First-principles data

Pb2O3 (lead sesquioxide) [R-3c] was studied in r2SCAN meta-GGA, where its volume equals 15.0 Å³/atom. As measured, Pb2O3 (P21/c) has a volume of 15.28 Å³/atom (diffraction).

Within r2SCAN meta-GGA, MnCo2Ru [P4/mmm] is found to have a volume of 12.3 Å³/atom.

Within r2SCAN+U, Cu3MnO6 [P2_1/c] is found to have a volume of 9.6 Å³/atom.

AgAl6 [R-3m] was studied in r2SCAN meta-GGA, where its volume equals 16.1 Å³/atom.

Th2NbB6C3 [P6/mmm] was studied in r2SCAN meta-GGA, where its volume equals 11.0 Å³/atom.

Ca3Y2Sb3O14 [C2/m] was studied in r2SCAN meta-GGA, where its volume equals 13.1 Å³/atom.

Ta2CoRhGe2 [Pm] was studied in r2SCAN meta-GGA, where its volume equals 16.3 Å³/atom.

Zr4Nb2Al3C3 [C2/c] was studied in r2SCAN meta-GGA, where its volume equals 16.3 Å³/atom.